V$_2$PbO$_6$ (space group No. 162)
functional: HSE06
calculated smallest direct gap: 1.799 eV
experimental value: V2PbO6 (Pnma): band gap 2.6 eV

Ni$_3$Nb (space group No. 59), -3% strain applied along the [100] axis
functional: HSE06
volume: 11.8 Å³/atom
experimental value: unstrained Ni3Nb (Pmmn): volume 12.44 Å³/atom (diffraction)

Cd$_3$Mg$_2$SeTe$_4$ (space group No. 107)
functional: rSCAN
density of states within about 0.2 eV of the Fermi level: 0.241 states/eV per atom

NiCoHfSi$_3$ (space group No. 160)
functional: PBEsol+DMFT
largest lasting moment of a d shell in the paramagnet: 0.052 μB
largest instantaneous moment of a d shell: 1.321 μB
mass enhancement of the quasiparticles: 1.067

Al$_7$InAs$_7$Sb (space group No. 8)
functional: PET-OMat-S (machine-learned potential)
elastic Debye temperature: 341.0 K

BiCl$_3$ (space group No. 59)
functional: HSE06+D3
calculated band gap: 4.22 eV

Cu$_3$Ta (space group No. 194)
functional: PBEsol
volume: 13.0 Å³/atom

MoReTe$_4$, freestanding sheet
functional: optB86b-vdW
density of states within about 0.2 eV of the Fermi level: 0.373 states/eV per atom

MgTiPd4 (space group Cmmm)
functional: HSE06
remark: without LO-TO splitting
top optical phonon: 320 cm-1

Al$_2$Co$_4$WTa (space group No. 123)
functional: OFR2
density of states within about 0.2 eV of the Fermi level: 0.343 states/eV per atom
spin polarisation near the Fermi level: 52.80 %
largest spin moment on one atom: 1.165 μB

In$_5$Cu$_3$Co$_2$ (space group No. 156), external pressure of 8 GPa
functional: PBEsol
remark: doubtful: the cell isn't fully relaxed
density of states within about 0.2 eV of the Fermi level: 0.595 states/eV per atom
spin polarisation near the Fermi level: -14.29 %
largest spin moment on one atom: 0.917 μB

C$_{14}$H$_{12}$Br$_4$ (space group No. 2), external pressure of 0.5 GPa
functional: HSE06+D3
lattice constant a: 6.588 Å
lattice constant b: 7.118 Å
lattice constant c: 8.723 Å
density: 2.287 g/cm³
mean distance to the nearest neighbour: 1.263 Å
shortest distance from H to its first shell of neighbours: 1.084 Å
experimental value: C14H12Br4 (P-1): a = 6.614, b = 7.177, c = 8.776 Å (single crystal, 100 K, single-crystal X-ray diffraction, on the paper's own axes)

C$_6$Cl$_4$S$_4$ (space group No. 14)
functional: HSE06+D3(BJ)
volume: 19.9 Å³/atom

TiHf$_3$Te$_8$, freestanding sheet
functional: r2SCAN
mean distance to the nearest neighbour: 2.848 Å
height between the outermost atoms: 3.522 Å
lattice constant a: 3.960 Å
lattice constant b: 13.70 Å
mean distance from the Te site to its 3 nearest neighbours: 2.865 Å

Nb$_2$WS$_4$Se$_2$ (space group No. 156), (0001) plane strained biaxially by +4.5%, remaining dimensions unchanged
functional: rev-vdW-DF2
density of states within about 0.2 eV of the Fermi level: 0.732 states/eV per atom
energy relative to the unstrained cell: 52.26 meV/atom
mean in-plane stress, positive in tension: 8.582 GPa

ZnCdRb$_2$F$_6$ (space group No. 225)
functional: AM05
volume: 15.7 Å³/atom

Hf$_2$Y$_4$As$_5$P (space group No. 8), -1.2% strain applied along the [010] axis
functional: PBEsol
density of states within about 0.4 eV of the Fermi level: 0.283 states/eV per atom
energy relative to the unstrained cell: 1.358 meV/atom
uniaxial stress, positive in tension: -1.634 GPa

IrMo$_2$O$_6$ (space group No. 164)
functional: PBEsol
remark: not the ground state
calculated band gap: 0.00 eV

α-Pd$_3$Nb, external pressure of 8 GPa
functional: r2SCAN
density of states within about 0.2 eV of the Fermi level: 0.436 states/eV per atom
mean Fermi velocity: 4.870 10⁵ m/s

Ba$_6$Se$_4$S (space group No. 12), (100) in-plane biaxial strain of -1%
functional: PET-OMat-S (machine-learned potential)
energy relative to the unstrained cell: 1.255 meV/atom
mean in-plane stress, positive in tension: -0.515 GPa

CuAg2O (space group C2/m)
functional: PBEsol
energy of formation: -0.12 eV/atom

Sn$_2$In$_3$PtSr$_3$ (space group No. 189)
functional: revTPSS
calculated band gap: 0.00 eV

AlBN$_2$ (space group No. 156)
functional: PBEsol
volume: 8.2 Å³/atom

SnAuPd$_2$ (space group No. 47), same cell size and shape as Pd$_2$CuSn
functional: r2SCAN
density of states within about 0.4 eV of the Fermi level: 0.442 states/eV per atom